Formula & Symmetry & Case & Theory & Remark & Result & experiment \\
\hline
BaCaTe4 & P4/nbm & (100) surface, 13.8 Å film & DFT (PBEsol) & - & electron affinity χ 3.6 eV & - \\
monoclinic ordered Hg0.4Zn0.6S0.8Se0.2 & Cm, no. 8 & (010) surface plane, 7.9 Å thick layer & HISS & - & calculated energy gap 2.8 eV & - \\
orthorhombic Ba4Ag3Ga & Pmm2, no. 25 & - & vdW-DF-C09 & - & near-Fermi-level density of states (DOS, window half-width ≈ 0.4 eV) 0.754 states/eV per atom & - \\
orthorhombic V2Ru2Ga & Cmcm, no. 63 & (001) surface plane, 8.3 Å thick layer & DFT (r2SCAN) & - & E_vac − EF 4.8 eV & - \\
monoclinic Zr2Nb2C3 & C2/m, no. 12 & (001) surface plane, 10.7 Å thick layer & MS-PBEl & doubtful: it includes the strain energy of another functional's geometry & surface formation energy 2.2 J/m² & - \\
monoclinic CaMgF4 & C2/c, no. 15 & - & HISS & - & calculated energy gap 10.5 eV & - \\
hexagonal Ti4AlSiN2 & P-6m2, no. 187 & (11-20) surface plane, 5.9 Å thick layer & hybrid DFT (HSE06) & - & near-Fermi-level density of states (DOS, window half-width ≈ 0.2 eV) 0.371 states/eV per atom & - \\
Sn$_6$SiO$_8$ & I-4m2 & Re on the Sn site, 1 out of 12 & DD-RSH-CAM & doubtful & calculated widest DOS gap near the Fermi level EF 1.423 eV; calculated energy gap between occupied and unoccupied states 1.423 eV & - \\
orthorhombic ordered Mg0.25Hg0.75Te & Pmn21, no. 31 & neutral Te-on-Hg antisite (Te_Hg) (site 2 of 2), 32-atom supercell, referenced to the pure elements & LAK & doubtful: it includes the strain energy of another functional's geometry & E_form 1.6 eV & - \\
rhombohedral Ti3InS6 & R-3, no. 148 & (11-20) surface plane, 8.7 Å thick layer & DFT (r2SCAN) & doubtful & near-Fermi-level density of states (DOS, window half-width ≈ 0.2 eV) 0.437 states/eV per atom & - \\
chalcopyrite AgAlSe2 & - & substitutional Pb impurity at the Ag site (Pb_Ag), 1 of 10 replaced & r²SCAN+rVV10 & - & substitution energy E_sub 1.6 eV & - \\
Ti2MoCu & P4/mmm & (110) surface, 6.7 Å film & DFT (LDA) & - & near-Fermi-level density of states (DOS, window half-width ≈ 0.2 eV) 1.029 states/eV per atom & - \\
tetragonal HfFe4Al8 & I4/mmm, no. 139 & substitutional Zn impurity at the Al site (Zn_Al) (12-fold site), 1 of 32 replaced & DFT (PBEsol) & - & near-Fermi-level density of states (DOS, window half-width ≈ 0.4 eV) 0.547 states/eV per atom; spin polarisation of the electronic states near the Fermi level -17.28 %; total spin magnetic moment of the cell 18.39 μB; largest atomic spin magnetic moment 1.323 μB & - \\
rhombohedral Ba2MgAu & R3m, no. 160 & - & DFT (PBEsol) & - & calculated energy gap 0.0 eV & - \\
orthorhombic ordered CdSe0.6Te0.4 & Imm2, no. 44 & - & WC & - & calculated energy gap 0.1 eV & CdSe0.6Te0.4 (hexagonal, P63mc): band gap = 1.55 eV (film, optical absorption) \\
orthorhombic K2Pd2CoS4 & Fmmm, no. 69 & (110) surface plane, 5.3 Å thick layer & DFT (r2SCAN) & - & largest atomic spin magnetic moment 1.816 μB & - \\